Computed values

According to HSE06, Br1 Mo1 Nd1 O4 [#2] has a formation energy of -2.5 eV/atom.
According to r2SCAN, the Ag1 Cu4 Nd1(111) surface [#216] has a surface energy of 1.4 J/m2.
At the r²SCAN+rVV10, from the optical spectrum level, Lu3PtAl3Ge2 [P-62m] shows a plasma energy of the free electrons of 3.38 eV.
At the Slack's formula on r²SCAN+U's elastic constants level, LiLa2MoO6 [P21/c] shows a lattice thermal conductivity at 300 K by Slack's formula of 3.77 W/(m K).
At the r2SCAN level, Au2 Nb3 [#139] shows a volume of 18 Å³/atom. In experiments on it, the volume is 17.34 Å³/atom (diffraction).
At the r2SCAN level, Nb2 O6 Sc1 [#14] (remark: the magnetic order is undecided) shows a net magnetic moment of 0.1 μB/atom.
At the r2SCAN level, Sr3Rh2O7 [I4/mmm] shows a resistivity times mean free path of 20.1 10⁻¹⁶ Ω m², a resistivity times mean free path, along the best axis of 13.5 10⁻¹⁶ Ω m² and a spin polarisation of the current, negative for the minority spin of -58 %.
At the r²SCAN+rVV10 level, Ba1 Pd3 Sb2 [#12] shows a computed band gap of 0.0 eV.
According to r2SCAN, Ag1 Cu3 [#129] has a share of the positive part of the expansion at 300 K that modes with a negative Grüneisen parameter cancel, by r2SCAN of 0.00 % and a mean linear thermal expansion at 300 K in the full quasi-harmonic approximation by r2SCAN of 19.5 10⁻⁶/K.
At the r2SCAN level, the Al5 Sb3 Te3(010) surface [#8] shows an ionization energy of 5.3 eV.
At the strained cells' stresses (r²SCAN) level, Au4 O4 Sn1 [#86] shows a longitudinal modulus, as AMSET was given it of 79 GPa.
According to HSE06, Ba2 O7 Sr1 Ti2 [#42] has a formation energy of -3.2 eV/atom.